crystal & space group & observed & theory & remark & result \\
\hline
CaSi$_2$B$_2$O$_8$ & Pnma & volume 10.46 Å³/atom (diffraction) & r2SCAN+D3 & - & V/N 10.4 Å³ per atom \\
α-Dy$_2$S$_3$ & - & band gap 1.77 eV (orthorhombic) & r2SCANh & 4f levels left out & calculated E$_{gap}$ 1.55 eV \\
chalcopyrite LiInTe2 & I-42d & band gap 1.5 eV (tetragonal, direct) & HSE06+D3 & - & calculated smallest direct band-gap energy E$_g$,dir 2.47 eV \\
α-NiS & P6$_3$/mmc & band gap 0.15 eV (hexagonal NiAs-type, low-temperature phase, single crystal, optical reflectivity) & AM05 & - & calculated E$_{gap}$ 0.00 eV \\
P-phase NaNbO$_3$ & Pbcm & - & r2SCAN+rVV10 & - & E$_{coh}$ 6.07 eV atom⁻¹ \\
LiSrAl$_3$N$_4$ & P$\bar{1}$ & - & DFT (PBE) & - & enthalpy of formation -1.14 eV atom⁻¹ \\
chalcopyrite CdSnAs$_2$ & - & formation enthalpy -0.157 eV/atom & r2SCAN meta-GGA & - & enthalpy of formation -0.20 eV atom⁻¹ \\
chalcopyrite AgInSe$_2$ & I$\bar{4}$2d & a = 6.102, c = 11.69 Å (chalcopyrite, 298 K) & revPBE & - & unit-cell edge length a 6.271 Å; c 12.165 Å \\
hcp Os & - & a = 2.74, c = 4.32 Å (hcp, 298 K) & RPBE & - & unit-cell edge length a 2.764 Å; c 4.360 Å \\
FeOCl & Pmmn & bulk modulus 45 GPa (FeOCl type, 6 K, XRD equation of state) & PBE+D3, under hydrostatic pressure & D3 may have made this false & incompressibility 23 GPa \\
Ca$_2$Fe$_2$O$_5$ & Pnma & - & r2SCAN0 & - & shear modulus (isotropic average) 67.4 GPa; isotropic Young's modulus 175 GPa; ν (polycrystalline) 0.301; elastic stiffness constant C$_{11}$ 231 GPa; elastic stiffness constant C$_{12}$ 99.8 GPa; elastic stiffness constant C$_{13}$ 97.5 GPa \\
delta-TiH2 & Fm-3m & - & MS2 & - & net spin moment 0.03 μB per atom \\
AlB2-type TaB2 & P6/mmm & Debye temperature 452 K (calorimetric, low temperature, acoustic modes only convention, low-temperature heat capacity) & r2SCAN0 & - & Debye temp. 678 K \\
chalcopyrite AgGaS2 & I-42d & - & PBE0 & the highest of several in any direction & zone-centre longitudinal optic mode frequency 397 cm⁻¹ \\
hcp Zn & - & a = 2.665, c = 4.947 Å (hcp, 298 K) & r2SCAN+D4 & - & unit-cell edge length a 2.617 Å; c 4.759 Å \\
T′-Nd$_2$CuO$_4$ & - & a = 3.94, c = 12.15 Å (tetragonal) & SCAN & - & unit-cell edge length a 3.936 Å; c 12.234 Å \\
Cs$_3$Bi$_2$Br$_9$ & P$\bar{3}$m1 & a = 7.956, c = 9.841 Å (powder XRD) & RPBE & - & unit-cell edge length a 8.561 Å; c 10.521 Å \\
In & I4/mmm & volume 26.02 Å³/atom (diffraction) & BLYP & - & V/N 31.0 Å³ per atom \\
alpha-As$_2$Te$_3$ & - & bulk modulus 24 GPa (powder, high-pressure X-ray diffraction) & r2SCAN meta-GGA & - & incompressibility 18 GPa \\
hematite (Fe$_2$O$_3$) & - & bulk modulus 225 GPa (corundum type, Birch-Murnaghan fit, K' fixed at 4) & HSE06+D3 & - & incompressibility 227 GPa \\
Ba$_3$ThSe$_7$ & Imm2 & - & vdW-DF-cx & - & unit-cell edge length a 5.783 Å; unit-cell edge length b 12.384 Å; c 9.457 Å \\
tetragonal zircon BiVO$_4$ & I4$_1$/amd & - & HSE06 hybrid DFT & - & calculated smallest direct band-gap energy E$_g$,dir 3.87 eV \\
cubic Cs$_2$AgBiBr$_6$ & - & highest zone-centre phonon 177.3 cm⁻¹ (single crystal, multi-wavelength Raman spectroscopy) & rev-vdW-DF2 & without LO-TO splitting & maximum zone-center phonon frequency (no LO-TO splitting) 173 cm⁻¹ \\
WAl4 & Cm & - & optB88-vdW & - & unit-cell edge length a 5.282 Å; unit-cell edge length b 17.855 Å; c 5.251 Å; lattice parameter β 100.15 deg \\